crystal, space group, system, experiment, functional, remark, result
HfW₂CN₂, P3m1, fixed HfNb₂CN₂ cell, -, DFT (r2SCAN), -, average nearest-neighbor distance 2.187 Å; avg. NN distance at the W site (6 neighbors) 2.226 Å
Ca2AsVO6, I4/m, -, -, DFT-PBE, "doubtful: the run may have ended in a false, metastable or unconverged electronic or spin state", net magnetization 0.19 Bohr magnetons per atom
NbZrGeO₆, P3m1, -, -, DFT-PBE, -, volume 11.2 Å³/atom
SnSi4C5, R3m, +1.2% biaxial strain in the (10-10) plane, -, DFT (LDA), -, c 39.46 Å; crystal density 4.218 g/cm^3; average nearest-neighbor distance 1.907 Å; shortest C nearest-neighbour distance 1.851 Å; longest C–neighbour distance in the first coordination sphere 2.053 Å; lattice strain perpendicular to the (101̄0) planes -0.459 %
ordered Hg₀.₅Zn₀.₅S, P6₃mc, -, -, DFT-PBE, -, volume 23.4 Å³/atom
Cu, Fm-3m, -, bulk modulus = 140 GPa (cold-drawn), AM05, -, bulk elastic modulus 174 GPa
TaMoP₂Cl₂, P6̄m2, -, -, PET-OMAD-S (machine-learned potential), doubtful: it includes the strain energy of another functional's geometry, enthalpy of formation -0.49 eV per atom
NbMoSe₃S, P3m1, -, -, r2SCAN+rVV10, doubtful: it includes the strain energy of another functional's geometry, enthalpy of formation -0.91 eV per atom
ordered W₀.₅Mo₀.₅N, P3̄m1, (0001) plane strained biaxially by -2%, -, WC, -, N(E) within ~0.2 eV of E_F 0.435 states/eV per atom; mean magnitude of the group velocity on the Fermi surface 7.511 10⁵ m/s
K₃LaBr₆ (potassium lanthanum bromide), Fm3̄m, -, -, vdW-DF-cx, -, electron band mass 0.43 m0
PbHgS₂ (lead mercury sulfide), R3m, -, -, DFT (LDA), doubtful: it includes the strain energy of another functional's geometry, enthalpy of formation -0.31 eV per atom
PdPt₃GeSi₃, Pm, -, -, rev-vdW-DF2, -, N(E) within ~0.2 eV of E_F 0.260 states/eV per atom
CuPt-ordered In₀.₅Ga₀.₅Sb, R3m, (0001) plane strained biaxially by -1%, -, DFT-PBEsol, -, lattice strain perpendicular to the (0001) planes 0.557 %
PbSi2, P3m1, -, -, PET-OMat-S (machine-learned potential), -, modulus of rigidity (Hill average) 28.28 GPa; Hill-averaged Young's modulus 71.15 GPa; C11 88.93 GPa; C12 30.97 GPa; C13 24.63 GPa; C33 102.9 GPa
FeCoPdCu intermetallic, Pmmm, -, -, DFT-PBE, -, net magnetization 1.23 Bohr magnetons per atom
ZrPtGe₂Si₂, C2, -, -, MACE-MPA-0 (machine-learned potential), without LO-TO splitting, highest optical phonon frequency at Γ 239 cm-1
ordered Si₀.₅Ge₀.₂Sn₀.₃, Cm, -, -, DFT (LDA), -, volume 23.4 Å³/atom
AuGaSeTe, -, nanosheet, -, rSCAN, doubtful, E_vac − E_F 4.80 eV
MnGa4, Im-3m, -, "band gap = 0 eV (a metal, no gap)", WC, -, calculated VBM–CBM gap 0.00 eV
BiSbTe₃, R3m, -, -, GW (G0W0@PBE), "doubtful: the k-mesh, or the interpolation on it, may be too coarse", calculated VBM–CBM gap 0.27 eV
TiNbGe₂ (titanium niobium germanide), Cmmm, -, -, LAK, -, N(E) within ~0.2 eV of E_F 0.494 states/eV per atom; mean magnitude of the group velocity on the Fermi surface 4.398 10⁵ m/s
wurtzite CdSe, P6₃mc, -, "shear modulus = 15 GPa (polycrystal, 298 K), Young's modulus = 50 GPa, C11 = 74.1 GPa, C12 = 45.2 GPa (hexagonal, point group 6mm, single crystal), C13 = 39.3 GPa (at room temperature, on a single crystal)", DFT-PBEsol, -, modulus of rigidity (Hill average) 14.99 GPa; Hill-averaged Young's modulus 41.02 GPa; C11 72.73 GPa; C12 44.12 GPa; C13 37.29 GPa
ZrN, P63/mmc, -1% biaxial strain in the (11-20) plane, -, PET-MAD-S 1.6 (machine-learned potential), -, strain energy per atom 4.180 meV/atom; ⟨σ_∥⟩ (tension positive) -5.721 GPa
Ga₅AlN₆ (gallium aluminum nitride), P3m1, -, -, DFT (LDA), -, direction-averaged hole mass m_h (harmonic mean) 0.527 m0